crystal & space group & case & functional & remark & result & observed \\
\hline
Ca3NdPd4 & P4/mmm & - & PBEsol & - & enthalpy of formation -0.63 eV/atom & - \\
Pb3CdSe4 (lead cadmium selenide) & P4/mmm & +1% biaxial strain in the (100) plane & PBEsol & - & calculated band gap 0.00 eV & - \\
RuCoO3 (ruthenium cobalt oxide) & R-3 & - & HSE06 & - & net spin moment 0.20 μ_B/atom & - \\
C4Cl3CoO4Si & R3 & +1.5% uniaxial strain along [11-20] & HSE06+D3 & - & calculated smallest direct gap 5.431 eV; strain energy per atom -0.003 meV atom⁻¹; longitudinal stress in uniaxial tension (+) or compression (−) 0.072 GPa & - \\
SrPd2GaP (strontium palladium gallium phosphide) & I4mm & - & r2SCAN & - & volume per atom 18.9 A^3/atom & - \\
CaCoGe (calcium cobalt germanide) & P4/nmm & at 6 GPa & r2SCAN+rVV10 & - & volume per atom 17.1 A^3/atom & - \\
InC12 (indium carbide) & - & 2D sheet, on the lattice of LiC12 & r2SCAN & - & D(E) averaged from about 0.2 eV below to about 0.2 eV above EF 0.136 states/eV per atom & - \\
Nb2GaC (niobium gallium carbide) & R-3m & - & MS2 & - & D(E) averaged from about 0.2 eV below to about 0.2 eV above EF 0.440 states/eV per atom; ⟨vF⟩ 4.819 10⁵ m/s & - \\
intermetallic Mg6Rh2Pt & P-3m1 & - & PET-OMAD-S (machine-learned potential) & - & G_VRH 34.77 GPa; E_VRH 90.99 GPa; elastic tensor component C11 151.8 GPa; elastic tensor component C12 63.85 GPa; elastic tensor component C13 36.89 GPa; elastic tensor component C33 138.2 GPa & - \\
Ba2AlBiO6 (barium aluminum bismuth oxide) & Fm-3m & - & MS2 & doubtful: the gap is so narrow that the bands may be inverted & mh* (harmonic average over directions) 0.973 m_0 & - \\
Ba3Sc2O7 (barium scandium oxide) & I4/mmm & - & MACE-MPA-0 (machine-learned potential) & - & B0 94 GPa & - \\
intermetallic Zr2CrMnCo2 & Cmcm & - & SevenNet-l3i5 (machine-learned potential) & - & volume per atom 14.3 A^3/atom & - \\
SrCaCu4O4 (strontium calcium copper oxide) & I-4m2 & - & PET-OMAD-S (machine-learned potential) & - & volume per atom 13.6 A^3/atom & - \\
Ca2BiNbO6 (calcium bismuth niobium oxide) & C2/m & -3% uniaxial strain along [010], other dimensions held & SevenNet-0 (machine-learned potential) & - & strain energy per atom 8.352 meV atom⁻¹; longitudinal stress in uniaxial tension (+) or compression (−) -6.301 GPa & - \\
CuSn2Sb3 (copper tin antimonide) & Cc & at 2 GPa & r2SCAN & - & distance from antimony to the furthest atom in its first coordination sphere 2.840 Å; ΔV/V -3.653 % & - \\
KPH & P1 & - & r2SCAN & - & volume per atom 25.3 A^3/atom & - \\
intermetallic TaWRuNi5 & Amm2 & - & PBEsol & - & volume per atom 12.1 A^3/atom & - \\
HfZrTa6Ge4 (hafnium zirconium tantalum germanide) & Amm2 & - & PET-OMat-S (machine-learned potential) & - & lowest zone-center optical phonon frequency (negative if imaginary) 25.88 cm^-1 & - \\
intermetallic TaRh & P21/m & - & LDA & doubtful: it includes the strain energy of another functional's geometry & enthalpy of formation -0.45 eV/atom & - \\
C5H4N2O2 & P21/m & at 2 GPa & r2SCAN+D3(BJ)-ATM & - & volume per atom 8.7 A^3/atom & C5H4N2O2 (P21/m) at ambient pressure: volume 10.17 Å³/atom (293 K, diffraction) \\
Pd3NiSn2Sb6 (palladium nickel tin antimonide) & R-3 & - & PBEsol+DMFT & - & highest long-lived on-site d-electron moment in the paramagnetic (PM) phase 0.018 μB; largest unscreened (instantaneous) d-shell local moment 0.994 μB; quasiparticle mass renormalization 1.018 & - \\
BaAgNaSe2 (barium silver sodium selenide) & Cmme & - & r2SCAN & - & Debye characteristic temperature from elastic data 188.0 K & - \\
SrTeSe2 & P4mm & - & PBEsol & - & elastic tensor component C44 5.32 GPa; Voigt-Reuss-Hill Poisson ratio ν_VRH 0.320 & - \\
Ni8N (nickel nitride) & P42/mnm & - & PBEsol & - & density ρ 8.887 g/cm^3; average nearest-neighbor distance ⟨dNN⟩ 2.081 Å; lattice parameter along the a axis 8.289 Å; c 2.630 Å; mean radius of the first coordination shell around the nickel site 2.323 Å & - \\